- wurtzite indium(III) nitride: PBE+D3(BJ) V/N 15.8 Å³/atom [experimental value: volume 15.39 Å³/atom (diffraction)]
- Ti2CO2 in I-4m2, under 3 GPa pressure: PBEsol V/N 11.9 Å³/atom